compound  space group  case  method  remark  result  measured
PbMg2ZnTe4  Pmm2  -  LDA  -  formation energy -0.46 eV/atom  -
Ba3SrNi4O8  Imm2  +1% uniaxial strain along [001]  r²SCAN  -  longest distance from O to its first shell of neighbours 1.889 Å; mean transverse strain -0.331 %  -
Ni3Cr3Ca2SrP6  F222, orthorhombic  P = 9 GPa  r²SCAN  -  volume 14.6 Å³/atom  -
trigonal barium disilicide  -  -1.5% biaxial strain parallel to (11-20)  MS1  -  volume 25.1 Å³/atom  unstrained BaSi2 (P-3m1): volume = 25.20 Å³/atom (diffraction)
AuNi2ZrHf  Cmmm, orthorhombic  +1% biaxial strain parallel to (001)  revTPSS  doubtful  density of states within about 0.2 eV of the Fermi level 0.597 states/eV per atom  -
Rh5Ta  Cmmm, orthorhombic  -  HSE06  -  density of states within about 0.2 eV of the Fermi level 0.491 states/eV per atom; shear modulus (Hill average) 159.1 GPa; Young's modulus (Hill average) 402.5 GPa; Poisson's ratio (Hill average) 0.265; longitudinal speed of sound in a polycrystal 6.028 km/s; transverse speed of sound in a polycrystal 3.410 km/s  -
PtCdIn  P4/nmm  -  PBEsol  -  volume 21.4 Å³/atom  -
Au2Pb5  R-3m  -  MS1  -  density of states within about 0.2 eV of the Fermi level 0.511 states/eV per atom  -
yttrium gallium garnet  Ia-3d, cubic  -  PBEsol  -  density 5.820 g/cm³; mean distance to the nearest neighbour 1.936 Å; lattice constant a 12.26 Å; mean distance from the Y site to its 8 nearest neighbours 2.376 Å  density = 5.799 g/cm³ (garnet), a = 12.27 Å (garnet)
C16H4F6P2S2  P-1, triclinic  -  r²SCAN+D3(BJ)  -  hole mass (harmonic mean over directions) 2.483 m_e  -
HgRh3La2  R-3m, rhombohedral  -  PBEsol  -  lowest optical phonon at the zone centre (negative if imaginary) 37.67 cm⁻¹  -
Mg4Zn3O7  R-3m  -3% biaxial strain in the (0001) plane, other dimensions held  MACE-MPA-0+D3(BJ) (machine-learned potential)  -  energy relative to the unstrained cell 23.35 meV/atom; mean in-plane stress, positive in tension -13.73 GPa  -
BiPd2SbAs2  P2_1, monoclinic  -  r²SCAN  -  volume 21.3 Å³/atom  -
Pt3Ti3Ge2Si  Imm2, orthorhombic  -1.6% biaxial strain parallel to (001)  PBEsol+DMFT  -  calculated band gap 0.81 eV  -
Bi2SiN2O2  P-3m1, trigonal  -  mTASK  doubtful  electron effective mass 0.99 m_e  -
SnGe2SiO8  Cmmm, orthorhombic  uniaxially strained by -1.6% along [010]  mBJ  -  calculated band gap 3.70 eV  -